Crystal	Space group	System	Theory	Result	observed
tetragonal BaCu$_2$Se$_2$	I4/mmm	-	r²SCAN	cell volume per atom 22 Å³/atom	volume 21.52 Å³/atom (diffraction)
monoclinic Gd$_2$Os(1 0 0) surface	P2$_1$/m	-	r2SCAN+rVV10	surface energy γ 1.4 J m⁻²	-
tetragonal SrPbBi$_2$TiNb$_2$O$_{12}$(1 0 1) surface	I4mm	-	r2SCAN+rVV10	electron affinity (semilocal DFT) 3.81 eV; IE (semilocal DFT) 5.43 eV	-
Sm3SbO7	Cmcm	(001) surface	r²SCAN	surface energy γ 1.3 J m⁻²	-
La6Sn3O2	I4/mmm	-	r2SCAN, harmonic	min ω$_{opt}$(Γ) (r2SCAN, < 0 if imaginary) 42 1/cm; r2SCAN frequency of the highest-lying Γ phonon before the LO-TO correction 289 1/cm; lowest phonon frequency at cell-doubling wave vectors from r2SCAN (negative values denote imaginary modes) 23 1/cm; r²SCAN minimum phonon frequency (negative if imaginary, otherwise set to 0) 0 1/cm; max. phonon freq. (r2SCAN) 318 1/cm; mean phonon wavenumber at the r²SCAN level 130 1/cm	-
hexagonal Hf$_6$ZrTi(11-20) surface	P-6m2	-	r²SCAN	surface energy γ 1.9 J m⁻²	-
tetragonal GeSiS$_4$	I-4	-	derived from HSE06, and from the study of self-trapping (r2SCAN+rVV10, with the carrier's self-interaction removed), with any spin-orbit correction	calculated energy gap, corrected for any spin-orbit coupling, minus the depth of the self-trapped hole (STH) state measured from the VBM 2.99 eV	-
MnNiSi2	P21	(100) surface, sites: 1	RPA, on RPBE's structures	RPA adsorption energy of H -0.21 eV; RPA adsorption energy of O -0.49 eV; RPA adsorption energy of H relative to that of O 0.28 eV	-
rhombohedral CuSiSbTe	R3m	-	r2SCAN+rVV10	net magnetic moment μ 0.0 μB/atom	-
orthorhombic AgInS$_2$	-	-	HSE	net magnetic moment μ 0.0 μB/atom	-
monoclinic In$_2$SiTe$_6$(1 0 -1) surface	C2/c	-	r²SCAN	surface energy γ 0.1 J m⁻²	-
orthorhombic Ac$_3$CoO$_6$	Cmc2$_1$	-	r2SCAN+U	crystal density 7.97 g cm⁻³; energy above the convex hull of competing phases 22 meV/atom	-
monoclinic Zr$_5$Ti$_7$O$_{24}$	Pc	Ta-for-Ti substitution	the study of a defect in HSE06 (with r2SCAN's lattice and size correction)	donor level below the CBM (HSE06) 0.83 eV; deepest defect level from the nearest band edge (HSE06) 0.83 eV	-
monoclinic Mn$_4$Al$_3$	C2/m	-	r²SCAN	largest site-resolved magnetic moment 3.49 μB; volume magnetization μ$_{0M}$ 0.00 T; abs(P(E$_F$)) 0.00 %; energy of the lowest non-ferromagnetic order relative to the ferromagnetic state -88 meV per magnetic atom	-
tetragonal AgCuZnGeTe$_4$	I-4	-	r2SCAN+rVV10	cell volume per atom 28 Å³/atom	-
hexagonal Nb$_3$SbTe$_3$	P6$_3$/m	-	r2SCAN+rVV10	degree of elongation of the equilibrium particle shape 1.11; ECS flatness 1; average surface energy γ$_{avg}$ of the Wulff particle 0.854 J m⁻²; formation energy of a 5 nm nanoparticle -0.328 eV atom⁻¹; Wulff shape sphericity Ψ 0.94	-
CaMg3Si4O12	C2	-	r2SCAN+rVV10	compression modulus 108 GPa	-
tetragonal TaMo$_2$B$_2$	P4/mbm	-	r²SCAN	net magnetic moment μ 0.0 μB/atom	-
monoclinic BaBiO3	C2/m	-	r²SCAN	compression modulus 119 GPa	bulk modulus 157 GPa (high-pressure X-ray diffraction)
rhombohedral Pu$_6$ZrO$_{12}$	R-3	-	r²SCAN	modulus of elasticity in shear 68 GPa; E 178 GPa	-
monoclinic CaSb$_2$O$_4$	C2/m	-	r2SCAN+rVV10	calculated bandgap 3.0 eV	-
gunningite (ZnSO$_4$·H$_2$O)	-	-	r2SCAN+rVV10	cell volume per atom 10 Å³/atom	volume 9.83 Å³/atom (diffraction)
Y3AgN	Imma, No. 74	-	r²SCAN	net magnetic moment μ 0.0 μB/atom	-
orthorhombic Sn$_2$SiS$_6$	Ibam	-	HSE	calculated bandgap 2.7 eV	-
orthorhombic V$_2$Mo	Fmmm	-	r²SCAN	net magnetic moment μ 0.0 μB/atom	-
tetragonal Co$_{14}$Pt	P4$_2$/mnm	-	r²SCAN	crystal density 9.95 g cm⁻³; energy above the convex hull of competing phases 106 meV/atom; cohesive energy per atom 4.72 eV atom⁻¹; total DOS at the Fermi energy 0.98 per eV per atom	-
trigonal K$_2$PtC$_2$(10-10) surface	P-3m1	-	r2SCAN+rVV10	VBM depth below vacuum 2.0 eV	-
thortveitite-type Mg$_2$As$_2$O$_7$	C2/m	-	r2SCAN+rVV10	ΔE$_f$ -2.1 eV atom⁻¹	-
rhombohedral Ti$_2$VMo$_2$(0001) surface	R-3m	-	r²SCAN	work function Φ 3.6 eV	-
Bi25FeO39	P1	(010) surface	r2SCAN+U	adsorption energy of atomic hydrogen on a surface anion -0.81 eV	-
hexagonal Cu$_2$HfSn(21-30) surface	P6$_3$/mmc	-	r²SCAN	surface energy γ 1.5 J m⁻²	-
tetragonal Zr$_3$TiO$_8$	I-42m	-	r²SCAN	ε$_{STH}$ − ε$_{VBM}$ 1.48 eV; E$_{ST}$(h⁺) 0.44 eV	-